First-principles data

monoclinic LaLuSc$_2$O$_6$ (P2$_1$/m) / r²SCAN / total magnetic moment per atom: 0.00 μB per atom
hexagonal KZnAs (P6$_3$/mmc) / r²SCAN+rVV10 / average volume per atom: 25.7 Å3/atom [measured: volume = 26.43 Å³/atom (diffraction)]
hexagonal ZrPdIn (P$\bar{6}$2m) / r²SCAN+rVV10 / highest plasma frequency ω$_p$ in any direction: 3.84 eV / ratio of the largest to the intermediate principal plasma frequency: 4.3
tetragonal Tl$_2$CdSnTe$_4$ (I$\bar{4}$2m), temperature: 300 / self-consistent phonons (a learned potential corrected by PBEsol, on DFT's structure as the potential relaxed it when warm) / static frequency of the softest superlattice mode at 300 K from SCPH using an interatomic potential corrected to PBEsol: 17 cm-1 / static frequency ω of the lowest-lying unit-cell-doubling phonon at T = 300 K by SCPH on a PBEsol-corrected potential: 19 cm-1 / lowest static ω$_{opt}$(Γ) (SCPH, 300 K, PBEsol-corrected potential): 26 cm-1 / static frequency of the lowest zone-center optical phonon, if polar, at 300 K (SCPH, PBEsol-corrected potential): 26 cm-1 / anharmonicity measure σ^A at 300 K (SCPH, structure relaxed with a PBEsol-corrected MLIP): 0.31 / SCPH volume V at T = 300 K using an interatomic potential corrected to PBEsol: 31.98 Å3/atom [measured: volume = 32.02 Å³/atom (175 K, diffraction)]
monoclinic VP$_2$ (C2/m) / r²SCAN+rVV10 / current spin polarization (I$_{maj}$ − I$_{min}$)/(I$_{maj}$ + I$_{min}$): 0.0 % / square root of the Fermi-surface average of v_F²: 2.66 10⁵ m/s / smallest unscreened plasma frequency for any polarisation direction: 0.93 eV / bulk resistivity times mean free path, ρ$_{0λ}$: 104.7 10⁻¹⁶ Ω m² / resistivity–mean free path product along the most favorable axis: 75.4 10⁻¹⁶ Ω m² / ρ$_{0λ}$ along the worst transport axis: 131.4 10⁻¹⁶ Ω m²
(PCl4)(TeCl5) (P4/n) / an independent-particle absorption spectrum (r²SCAN+D4, shifted to HSE06's gap) / absorption onset (α = 1 μm⁻¹): 2.28 eV / ion-clamped dielectric constant within the independent-particle approximation (IPA): 3.74 / Δn(ω→0) in the IPA: 0.014 / long-wavelength refractive index (IPA): 1.93 / theoretical optical absorption edge minus bandgap: 0.14 eV
Cs3Ca2H4F3 (I4/mmm) / r²SCAN+rVV10 / total magnetic moment per atom: 0.00 μB per atom
MgSiF6 (R-3) / HSE / theoretical band-gap energy: 10.41 eV